Simulation summary

At the r²SCAN shifted to the HSE06 gap level, SrBi2HfO6 in R3, #146 shows a real part of the refractive index at 589 nm with the electric field perpendicular to c of 2.31 and a refractive index n in the crystallographic c direction at λ = 589 nm of 2.25. According to r²SCAN+rVV10 shifted to the HSE06 gap, C18H10F6 in P-1 has a refractive index at 589 nm for light polarized at 22° to b of 1.60, an index of refraction at 589 nm along a principal axis tilted 35° from a of 1.88 and a principal refractive index at 589 nm (axis inclined 51° to c) of 4.83. At the r²SCAN shifted to the HSE06 gap level, YTaPd2Sn2 in Pmn21, #31 shows a na(589 nm) of 5.24, a n (E ∥ b, λ = 589 nm) of 5.17 and a refractive index n in the crystallographic c direction at λ = 589 nm of 4.76. At the r²SCAN+rVV10 shifted to the HSE06 gap level, C25H31O2Rh in P1 shows a refractive index at 589 nm for light polarized at 47° to b of 1.68, an index of refraction at 589 nm along a principal axis tilted 39° from a of 1.86 and a principal refractive index at 589 nm (axis inclined 51° to c) of 1.91. According to r²SCAN shifted to the HSE06 gap, KTlMg2F6 in P4/mmm, #123 has a real part of the refractive index at 589 nm with the electric field perpendicular to c of 1.63 and a refractive index n in the crystallographic c direction at λ = 589 nm of 1.62. According to r²SCAN+rVV10 shifted to the HSE06 gap, IrBr3 in C2/m, #12 has a refractive index at 589 nm nearly normal to the ab plane of 2.37, an index of refraction at 589 nm along a principal axis tilted 3° from a of 2.59 and a n (E ∥ b, λ = 589 nm) of 2.60. At the r²SCAN shifted to the HSE06 gap level, La2Cu(SeO3)4 in P21/c shows a n(589 nm) for E ⊥ bc of 1.79, a n (E ∥ b, λ = 589 nm) of 1.82 and a refractive index n in the crystallographic c direction at λ = 589 nm of 1.88. According to r²SCAN+U+rVV10 shifted to the HSE06 gap, Fe(OH)Br in C2/m, #12 has a principal refractive index at 589 nm (axis inclined 16° to c) of 1.95, an index of refraction at 589 nm along a principal axis tilted 36° from a of 1.97 and a n (E ∥ b, λ = 589 nm) of 1.98. At the r²SCAN+rVV10 shifted to the HSE06 gap level, C4H4N6S2 in C2/c, #15 shows an index of refraction at 589 nm along a principal axis tilted 10° from a of 1.76, a n (E ∥ b, λ = 589 nm) of 1.89 and a principal refractive index at 589 nm (axis inclined 22° to c) of 2.02. At the r²SCAN+rVV10 shifted to the HSE06 gap level, Cs2CaHg2Se4 in C2/m shows a refractive index n in the crystallographic c direction at λ = 589 nm of 2.58, a n(589 nm) for E ⊥ bc of 2.82 and a n (E ∥ b, λ = 589 nm) of 2.87. In the lab, CaAl2SiO6 (clinopyroxene, C2/c) shows a refractive index of 1.735 (at 589 nm, greatest principal value). At the r²SCAN shifted to the HSE06 gap level, CaAl2SiO6 in C2 shows an index of refraction at 589 nm along a principal axis tilted 24° from a of 1.69, a n (E ∥ b, λ = 589 nm) of 1.70 and a principal refractive index at 589 nm (axis inclined 40° to c) of 1.72. According to r²SCAN shifted to the HSE06 gap, AgBiF4 in P4/mmm, #123 has a real part of the refractive index at 589 nm with the electric field perpendicular to c of 1.78 and a refractive index n in the crystallographic c direction at λ = 589 nm of 1.77. According to r²SCAN shifted to the HSE06 gap, La3BeTiS7 in P63, #173 has a real part of the refractive index at 589 nm with the electric field perpendicular to c of 2.61 and a refractive index n in the crystallographic c direction at λ = 589 nm of 1.25. According to r²SCAN shifted to the HSE06 gap, Gd6MnSi2S14 in P3, #143 has a real part of the refractive index at 589 nm with the electric field perpendicular to c of 2.69 and a refractive index n in the crystallographic c direction at λ = 589 nm of 2.67. At the r²SCAN+rVV10 shifted to the HSE06 gap level, SrSnF4 in P4/nmm, #129 shows a real part of the refractive index at 589 nm with the electric field perpendicular to c of 1.85 and a refractive index n in the crystallographic c direction at λ = 589 nm of 1.74. According to r²SCAN shifted to the HSE06 gap, Ba3LuB9O18 in P63/m, #176 has a real part of the refractive index at 589 nm with the electric field perpendicular to c of 1.71 and a refractive index n in the crystallographic c direction at λ = 589 nm of 1.63. At the r²SCAN shifted to the HSE06 gap level, RbGeSbO5 in Pna21 shows a na(589 nm) of 1.75, a n (E ∥ b, λ = 589 nm) of 1.75 and a refractive index n in the crystallographic c direction at λ = 589 nm of 1.74. At the r²SCAN+rVV10 shifted to the HSE06 gap level, Tl2BrF3 in C2/m, #12 shows a n(589 nm) for E ⊥ bc of 1.88, a n (E ∥ b, λ = 589 nm) of 1.89 and a refractive index n in the crystallographic c direction at λ = 589 nm of 2.19. At the r²SCAN shifted to the HSE06 gap level, Dy2Se3 in Pnma, #62 shows a na(589 nm) of 3.25, a n (E ∥ b, λ = 589 nm) of 3.19 and a refractive index n in the crystallographic c direction at λ = 589 nm of 3.34. According to r²SCAN shifted to the HSE06 gap, FeB2 in Pnma, #62 has a na(589 nm) of 5.16, a n (E ∥ b, λ = 589 nm) of 7.28 and a refractive index n in the crystallographic c direction at λ = 589 nm of 8.05. According to r²SCAN+U shifted to the HSE06 gap, NaSrVF6 in P312, #149 has a real part of the refractive index at 589 nm with the electric field perpendicular to c of 1.44 and a refractive index n in the crystallographic c direction at λ = 589 nm of 1.43. When InBO3 (R-3c) is measured, the refractive index is 1.8733 (at 643.8 nm, in the basal plane, minimum-deviation prism) and the refractive index is 1.7756 (at 589.3 nm, along c, minimum-deviation prism). According to r²SCAN shifted to the HSE06 gap, calcite-type InBO3 in R-3c, #167 has a real part of the refractive index at 589 nm with the electric field perpendicular to c of 1.84 and a refractive index n in the crystallographic c direction at λ = 589 nm of 1.75. Experiment gives AgAsS2 (trechmannite, R-3) a refractive index of 2.6 (single crystal, at 589 nm, in the basal plane). At the r²SCAN shifted to the HSE06 gap level, AgAsS2 in C2/c, #15 shows a n (E ∥ b, λ = 589 nm) of 3.21, an index of refraction at 589 nm along a principal axis tilted 10° from a of 3.35 and a principal refractive index at 589 nm (axis inclined 22° to c) of 5.73. At the r²SCAN+rVV10 shifted to the HSE06 gap level, Na2PaBr6 in P42/mnm, #136 shows a real part of the refractive index at 589 nm with the electric field perpendicular to c of 1.74 and a refractive index n in the crystallographic c direction at λ = 589 nm of 1.76.